Computed values

We ran PBE on infinite-layer CaCoO2 in P4/mmm (+2% uniaxial strain along [100]) and found that its c lattice constant is 3.232 Å, its ρ is 4.608 g/cm^3, its ⟨dNN⟩ is 2.047 Å, its shortest O–neighbor distance in the first coordination shell is 1.883 Å, its maximum distance from O to its first-shell neighbors is 1.940 Å and its avg. transverse strain εT is -0.662 %. When In2GaAl2P5 in R3m (-0.5% biaxial strain in the (10-10) plane) is calculated with PBEsol, the c lattice constant is 48.58 Å, the ρ is 3.811 g/cm^3, the ⟨dNN⟩ is 2.387 Å, the shortest P–neighbor distance in the first coordination shell is 2.341 Å, the maximum distance from P to its first-shell neighbors is 2.536 Å and the lattice strain Δd/d0 of the (10-10) planes is 0.366 %. We ran PBEsol on ReRu3 in P6_3/mmc (+1.5% biaxial strain in the (10-10) plane) and found that its c lattice constant is 4.347 Å, its ρ is 14.65 g/cm^3, its ⟨dNN⟩ is 2.673 Å, its shortest Ru–neighbor distance in the first coordination shell is 2.671 Å, its maximum distance from Ru to its first-shell neighbors is 2.759 Å and its lattice strain Δd/d0 of the (10-10) planes is -0.945 %. We ran PBE on Cu2InGaO4 in P-3m1 (+2% biaxial strain in the (10-10) plane) and found that its c lattice constant is 11.91 Å, its ρ is 5.942 g/cm^3, its ⟨dNN⟩ is 1.945 Å, its shortest O–neighbor distance in the first coordination shell is 1.890 Å, its maximum distance from O to its first-shell neighbors is 2.117 Å and its lattice strain Δd/d0 of the (10-10) planes is -1.910 %. We ran r2SCAN+D3(BJ) on GeF4 in I4/mmm (at 2 GPa) (remark: doubtful) and found that its c lattice constant is 7.583 Å. We ran r2SCAN on V5CN4 in R-3m (+2% biaxial strain in the (11-20) plane) and found that its c lattice constant is 36.32 Å, its ρ is 6.012 g/cm^3, its ⟨dNN⟩ is 2.050 Å, its shortest N–neighbor distance in the first coordination shell is 2.054 Å, its maximum distance from N to its first-shell neighbors is 2.185 Å and its lattice strain Δd/d0 of the (11-20) planes is -1.349 %. When YGe2NbO8 in I-4 (-2% uniaxial strain along [100]) is calculated with PBEsol, the c lattice constant is 10.75 Å, the ρ is 6.020 g/cm^3, the ⟨dNN⟩ is 1.836 Å, the shortest O–neighbor distance in the first coordination shell is 1.769 Å, the maximum distance from O to its first-shell neighbors is 1.787 Å and the avg. transverse strain εT is 0.709 %. When SiGe in P3m1 (+1% biaxial strain in the (10-10) plane) is calculated with PBEsol, the c lattice constant is 9.713 Å, the ρ is 3.840 g/cm^3, the ⟨dNN⟩ is 2.400 Å, the shortest Si–neighbor distance in the first coordination shell is 2.371 Å, the maximum distance from Si to its first-shell neighbors is 2.425 Å and the lattice strain Δd/d0 of the (10-10) planes is -0.512 %. When Sn2GeSiO8 in I-4 (+0.75% biaxial strain in the (100) plane) is calculated with PBEsol, the c lattice constant is 10.78 Å, the ρ is 6.345 g/cm^3, the ⟨dNN⟩ is 1.788 Å, the shortest Sn–neighbor distance in the first coordination shell is 2.065 Å, the maximum distance from Sn to its first-shell neighbors is 2.280 Å and the lattice strain Δd/d0 of the (100) planes is -0.702 %. When KLaSn2O6 in P4/mmm is calculated with PBE (remark: doubtful), the c lattice constant is 8.260 Å. We ran PBEsol on delafossite LuAgO2 (+1.5% uniaxial strain along [11-20]) and found that its c lattice constant is 18.44 Å, its ρ is 8.414 g/cm^3, its ⟨dNN⟩ is 2.085 Å, its shortest Lu–neighbor distance in the first coordination shell is 2.219 Å, its maximum distance from Lu to its first-shell neighbors is 2.231 Å and its avg. transverse strain εT is -0.342 %. Measurements on unstrained LuAgO2 (R-3m) find a = 3.409, c = 18.588 Å (powder XRD). We ran PBEsol on MnFe in P4/mmm (-1.5% biaxial strain in the (100) plane) (remark: doubtful) and found that its c lattice constant is 3.378 Å, its ρ is 9.318 g/cm^3, its ⟨dNN⟩ is 2.388 Å, its shortest Mn–neighbor distance in the first coordination shell is 2.388 Å, its maximum distance from Mn to its first-shell neighbors is 2.447 Å and its lattice strain Δd/d0 of the (100) planes is 0.929 %.